Computed values

ZnIn₂Se₄ (space group P4̄2m), (001) biaxial strain, ε = -2% by HSE06 -> atomic volume 27.1 Å³ per atom; vs experiment: unstrained ZnIn2Se4 (I-4): volume 26.60 Å³/atom (diffraction)
MgHg4STe4 (space group I-4m2), at 6 GPa by PET-OMat-S (machine-learned potential) -> atomic volume 30.3 Å³ per atom
TiZrMoIr (space group F4̄3m) by TPSS -> atomic volume 16.4 Å³ per atom
BaMn₂Bi₂ (space group I4/mmm), at 0.5 GPa by PBEsol -> atomic volume 26.9 Å³ per atom
LaTaO₄ (space group I4₁/a) by LDA -> atomic volume 13.4 Å³ per atom; vs experiment: LaTaO4 (Cmc21): volume 13.61 Å³/atom (diffraction)
TaTiN2 (space group P321) by HSE06 -> atomic volume 10.8 Å³ per atom
Mn2B (space group I4/mcm) by PET-OMat-S (machine-learned potential) -> atomic volume 8.8 Å³ per atom; vs experiment: volume 9.29 Å³/atom (diffraction)
Sc₂RuIn (space group P4/mmm) by mBEEF -> atomic volume 19.4 Å³ per atom; vs experiment: volume 19.23 Å³/atom (293 K, diffraction)